First-principles data

formula, space group, case, theory, remark, result, expt.
C12H4N4S3, Pna21, at 1.5 GPa, MACE-MPA-0+D3(BJ) (machine-learned potential), -, mean atomic volume 11.8 Å^3/atom, "C12H4N4S3 (Pna21) at ambient pressure: volume = 12.41 Å³/atom (173 K, diffraction)"
tetragonal ZrCa2S2Se2, No. 139, external pressure of 2 GPa, hybrid DFT (HSE06), -, calculated minimum direct band gap 0.778 eV, -
hexagonal Sc2CsRbS4, No. 187, -, PET-MAD-S 1.6+D3(BJ) (machine-learned potential), -, elastic constant C44 30.47 GPa; Poisson's ratio (Voigt–Reuss–Hill average) 0.241; longitudinal sound speed in the polycrystalline material 5.116 km s⁻¹; transverse sound velocity vt of the polycrystalline aggregate 2.987 km s⁻¹; Debye temperature derived from elastic moduli 338.9 K, -
orthorhombic SnAg3, -, -, DFT (r2SCAN), -, mean density of states in a window of roughly ±0.2 eV centred on EF 0.272 states/eV per atom, -
monoclinic WNiPb2O6, No. 12, -, DFT (PBEsol), -, calculated band gap Eg 0.87 eV, -
rhombohedral RhCsSe2, No. 166, -, MACE-MPA-0 (machine-learned potential), -, bulk elastic modulus 45 GPa, -
CrCu3Te4, P-43m, -, DFT (PBEsol), -, heat of formation -0.05 eV/atom, -
tetragonal MoCa2O5, No. 107, -, hybrid DFT (HSE06), -, mean atomic volume 19.0 Å^3/atom, -
rhombohedral WZrAg2O6, No. 146, -, hybrid DFT (HSE06), -, density 6.980 g/cm^3; mean nearest-neighbour (NN) spacing 2.029 angstrom; a-axis lattice constant 5.426 angstrom; c-axis length 16.43 angstrom; ⟨d⟩ from the Zr site to its 6 NNs 2.100 angstrom, -
double perovskite Ba2LiO6I, -, -, SevenNet-l3i5 (machine-learned potential), -, mean atomic volume 14.3 Å^3/atom, -
La4Ga3Sn, Pmm2, -, optPBE-vdW, -, mean atomic volume 29.5 Å^3/atom, -
Sr2PdPtAu2Al4, Amm2, on the lattice of Ca2PdPtAu2Al4, hybrid DFT (HSE06), -, calculated band gap Eg 0.00 eV, -
monoclinic C2N2O6Se2, No. 15, -, MACE-MPA-0+D3(BJ) (machine-learned potential), doubtful: it relaxed to a cell whose proportions differ from the given one's by over 8%; without LO-TO splitting, highest phonon wavenumber at q = 0 (without LO–TO splitting) 1449 cm-1, -
cubic AgTa3, No. 223, -, hybrid DFT (HSE06), -, mean density of states in a window of roughly ±0.2 eV centred on EF 1.275 states/eV per atom; GH 15.29 GPa; E_Hill 44.68 GPa; elastic constant C11 255.8 GPa; elastic constant C12 160.8 GPa; elastic constant C44 5.38 GPa, -
monoclinic MgGe2Sn2O5, No. 8, in the unit cell of MgCd2Sn2O5, hybrid DFT (HSE06), "doubtful: a control may not isolate what it is meant to, or may not be quite as described", calculated minimum direct band gap 2.247 eV; harmonic mean of the directional hole effective masses 1.196 mₑ, -
tetragonal NiRu2Mo, No. 123, -, DFT (LDA), -, mean density of states in a window of roughly ±0.2 eV centred on EF 0.678 states/eV per atom; mean magnitude of the group velocity on the Fermi surface 4.587 10⁵ m/s, -
monoclinic Ta2Mg2O7, No. 12, "ε_[100] = -1.5%, uniaxial", DFT (r2SCAN), -, harmonic mean of the directional hole effective masses 1.592 mₑ; median optical excitation energy 9.245 eV; energy relative to the unstrained structure 1.591 meV atom⁻¹; stress along the uniaxial loading direction (positive for tension) -2.399 GPa, -
monoclinic Al3Cu8, No. 12, -, SevenNet-0 (machine-learned potential), -, mean atomic volume 12.5 Å^3/atom, -
triclinic TeS, No. 1, external pressure of 2 GPa, PET-OMAD-S (machine-learned potential), -, mean atomic volume 24.3 Å^3/atom, -
B2 MnNi, -, "ε_[001] = +1%, uniaxial", hybrid DFT (HSE06), -, net magnetic moment μ 2.50 Bohr magnetons per atom, -
tetragonal AlSr2BaO4F, No. 140, -1.6% equibiaxial strain in (110), hybrid DFT (HSE06), -, a-axis lattice constant 6.887 angstrom; c-axis length 11.02 angstrom; density 5.372 g/cm^3; mean nearest-neighbour (NN) spacing 2.121 angstrom; shortest F–neighbor distance in the first coordination shell 2.533 angstrom; maximum first-shell bond length around fluorine 3.127 angstrom, -
SbOBr, P4/nmm, +4.5% biaxial strain in the (001) plane, OFR2, -, harmonic mean of the directional hole effective masses 0.898 mₑ, -
hexagonal LaSH, No. 187, -, PBEsol+D3(BJ), -, harmonic mean of the directional hole effective masses 0.411 mₑ, -
cubic Al3Np, No. 221, "ε_[110] = +3%, uniaxial", SevenNet-0 (machine-learned potential), not the ground state, mean atomic volume 19.4 Å^3/atom, -